Simulation summary

We ran LDA on TiPdAu (I4mm, No. 107) (-1.5% (110) biaxial strain) and found that its volume is 14.9 Å³ per atom.
When Rb2CaCd2O4 (C2/m, No. 12) is calculated with MACE-MPA-0+D3(BJ) (machine-learned potential), the volume is 19.2 Å³ per atom.
When BaMgBiF (P4/nmm, No. 129) is calculated with r²SCAN, the volume is 26.9 Å³ per atom.
When MgZn4S3Te2 (Imm2, No. 44) (-1% uniaxial strain parallel to [100]) is calculated with PBEsol, the volume is 23.1 Å³ per atom.
When ordered InAs0.4Sb0.6 (R3m, No. 160) is calculated with r2SCAN+D4, the volume is 32.1 Å³ per atom.
We ran SCAN+rVV10 on Ti2Ni (I4/mcm) and found that its volume is 14.5 Å³ per atom. In experiments on Ti2Ni (Fd-3m), the volume is 14.94 Å³/atom (diffraction).
When NbCo3 (Fmmm, No. 69) is calculated with MS0, the volume is 12.4 Å³ per atom.
When ordered Mg0.125Zn0.875O (P3m1, No. 156) (+3% (0001) biaxial strain) is calculated with PBEsol, the volume is 12.1 Å³ per atom.